First-principles data

compound & symmetry & method & result & experiment \\
\hline
layered LiRhO$_2$ & R$\bar{3}$m & HSE06 hybrid DFT & theoretical minimum vertical gap between the valence and conduction bands 3.39 eV & - \\
Rb3 S2 Se1 & P31m & HSE06 hybrid DFT & theoretical minimum vertical gap between the valence and conduction bands 2.49 eV & - \\
double perovskite Sr$_2$YTaO$_6$ & - & HSE06 hybrid DFT & theoretical minimum vertical gap between the valence and conduction bands 5.55 eV; ρ$_{calc}$ 6.41 g/cc; decomposition energy ΔE$_d$ (compound minus competing phases) -36 meV per atom & band gap = 4.7 eV (powder, diffuse reflectance) \\
Cu(IO3)2 & P21 & HSE06 hybrid DFT & theoretical minimum vertical gap between the valence and conduction bands 3.63 eV & - \\